Simulation summary

intermetallic TiMo in Cmmm, +0.5% biaxial strain in the (001) plane
functional: SCAN
calculated band gap: 0.00 eV

shandite-type Co₃In₂S₂, +2.25% shear strain between [0001] and [11-20]
functional: BLYP
calculated band gap: 0.00 eV
lab value: unstrained Co3In2S2 (R-3m): band gap 0 eV (a metal, no gap)